{"formula": "3R-silver gallium oxide", "xc": "GGA-PBEsol", "atomic volume [Å³/atom]": 11.9, "experiment": "AgGaO2 (Pna21): volume = 13.59 Å³/atom (293 K, diffraction)"}
{"formula": "zirconium manganese germanide (ZrMnGe)", "sg": "I4/mmm, no. 139", "xc": "r²SCAN", "atomic volume [Å³/atom]": 17.6}
{"formula": "uranium iron silicide (UFe₂Si₂)", "sg": "I4/mmm, no. 139", "xc": "SevenNet-l3i5 (machine-learned potential)", "atomic volume [Å³/atom]": 14.5}
{"formula": "Cu₂HgZrS₂Te₂", "sg": "C2, no. 5", "case": "[001] axis strained uniaxially by -1.5%", "xc": "r²SCAN", "atomic volume [Å³/atom]": 25.4}
{"formula": "Pb₅S₂SeTe₂", "sg": "I4mm, no. 107", "case": "(110)-plane biaxial strain: +2.4%", "xc": "MACE-MPA-0 (machine-learned potential)", "atomic volume [Å³/atom]": 33.0}
{"formula": "iridium silicide (Ir₂Si₃)", "sg": "P-4c2, no. 116", "xc": "MACE-MPA-0 (machine-learned potential)", "atomic volume [Å³/atom]": 14.1}
{"formula": "Ba2ZnF6", "sg": "I4/mmm", "xc": "AM05", "atomic volume [Å³/atom]": 14.8}
{"formula": "intermetallic Ti₂Ga", "sg": "Cmcm, no. 63", "xc": "GGA-PBEsol", "atomic volume [Å³/atom]": 15.7, "experiment": "Ti2Ga (P63/mmc): volume = 16.15 Å³/atom (diffraction)"}